HfIr6Sn in Cmmm, P4/mmm order; PBEsol; volume 15.2 Å3/atom
trigonal Cs2RuF6 (cesium ruthenium fluoride) in P-3m1; LDA; volume 16.0 Å3/atom
trigonal Cd3Zn3SSe5 in P3m1; vdW-DF-cx; volume 25.6 Å3/atom
FePd6Ni in P4/mmm; EAM (force field); volume 14.0 Å3/atom
tetragonal Ti-Cr-Mo-Ni compound Ti4CrMoNi2 in P4/mmm; SevenNet-l3i5 (machine-learned potential); volume 14.2 Å3/atom
YPdGeSi in Cmcm; PET-MAD-S 1.6 (machine-learned potential); volume 18.5 Å3/atom
BiInO3 in Pna21, +2.25% biaxial strain in the (100) plane; r2SCAN; volume 14.5 Å3/atom; vs lab value: unstrained BiInO3 (Pna21): volume 13.99 Å³/atom (diffraction)
monoclinic SnS2 (tin sulfide) in P21/c; HSE06+D3; volume 29.4 Å3/atom
triclinic C6H4F4Br2P2 in P-1, under 1.5 GPa pressure; rVV10; volume 13.7 Å3/atom
tetragonal Zr-V compound Zr4V5 in I4/mmm, ferromagnetic (001) sheets with alternating magnetization; PBEsol; volume 16.9 Å3/atom
Ag2Al2STe3 in P1; HSE06; volume 28.2 Å3/atom
orthorhombic GaSBr in Amm2; HSE06+D3; volume 30.5 Å3/atom